First-principles data

At the PBE level, CsBiF6 (R-3m) shows a total magnetic moment per atom of 0.00 μB per atom.
According to PBE, LaCo3NiB4 (P2) has a density ρ of 7.14 g/cc, a ΔE vs. competing phases of 26 meV/atom, a cohesive energy of 5.88 eV per atom and a total density of states (TDOS) at EF of 0.65 per eV per atom.
At the r2SCAN+rVV10 level, PtF4 (C2/c) (no spin) shows a density ρ of 6.49 g/cc and a cohesive energy of 3.34 eV per atom. When PtF4 (Fdd2) is measured, the density is 7.08 g/cm³.
At the PBEsol+DMFT at 600 K level, Li4Ni3ScO8 (R-3m) (double counting: following, kelvin: 600) shows a spectral weight on magnetic ions normalised to the total at the poorer edge of the DMFT energy gap, assigned 0 if there is no gap or a broad band sets it of 0.0 %.
At the r2SCAN level, Ba2SrV2O8 (R3m) shows a total magnetic moment per atom of 0.00 μB per atom.
According to r2SCAN, CsSc(CO3)2 (R-3m) has a formation energy of -2.27 eV per atom.
According to r2SCAN+rVV10, Cs2BeMn2Te4 (P42/mcm) has a max. atomic moment of 4.26 μB, a magnetisation μ0M of 0.00 T and an energy gain of the FM state over the most stable alternative spin configuration of -92 meV per magnetic atom.
According to r2SCAN, Z-phase CrTaN (P4/nmm) has a max. atomic moment of 0.95 μB, a magnetisation μ0M of 0.00 T, a modulus of the electron spin polarization P(EF) of 0.0 % and an energy gain of the FM state over the most stable alternative spin configuration of -13 meV per magnetic atom.
At the r2SCAN level, KCaBO3 (C2/c) shows a calculated energy band gap of 4.12 eV.
According to r2SCAN+U, Ti7O9 (C2/m) has a volume per atom of 10.9 Å³ per atom.
At the r2SCAN level, CrNiAs (P-62m) shows a volume per atom of 13.5 Å³ per atom. Measurements on CrNiAs (P-62m) find a volume of 13.09 Å³/atom (diffraction).
According to DD-r2SCANH, γ-CaSO4 (P6222) has an offset of the lowest direct gap above the band gap computed with DD-r²SCANH of 0.00 eV.
At the r2SCAN level, beta-LiFePO4 shows a density ρ of 3.72 g/cc and a cohesive energy of 5.20 eV per atom. Measurements on LiFePO4 (triphylite, Pnma) find a density of 3.58 g/cm³ (specific gravity).
At the PBE level, CeOs2B2 (Fddd) shows a shear modulus of elasticity of 58.2 GPa and a modulus of elasticity of 159 GPa.
According to r2SCAN, CsRb3O2 (R-3m) has a density ρ of 3.50 g/cc, a ΔE vs. competing phases of 40 meV/atom and a cohesive energy of 2.47 eV per atom.
At the r2SCAN level, L10 NbIr shows a total magnetic moment per atom of 0.00 μB per atom.
According to PBE0, Ca2AgCdO4 (C2/m) has a total magnetic moment per atom of 0.00 μB per atom.
At the r2SCAN+rVV10 level, beta-CrPO4 shows a calculated energy band gap of 2.48 eV.
According to r2SCAN, Sr3Er2O6 (R-3c) has a density ρ of 6.70 g/cc and a ΔE vs. competing phases of 101 meV/atom.
At the r2SCAN level, Zr6Co23 (Fm-3m) shows a volume per atom of 13.1 Å³ per atom. As measured, it has a volume of 13.17 Å³/atom (diffraction).
At the r2SCAN level, SrVN2 (P4/nmm) shows a calculated smallest direct gap of 0.30 eV.
At the PBE level, dhcp Co (P63/mmc) shows a formation energy of 0.01 eV per atom. Experiment gives Co (β, fcc, Fm-3m) a formation enthalpy of 0.11 kcal/mol (298 K, relative to hexagonal α-Co).
According to r2SCAN, full-Heusler Rh2TiSn has an average energy of the filled Rh d states of -3.27 eV.
According to r2SCAN+rVV10, KAg2Br3 (P-4m2) has a density ρ of 4.65 g/cc, a ΔE vs. competing phases of 55 meV/atom and a cohesive energy of 2.85 eV per atom.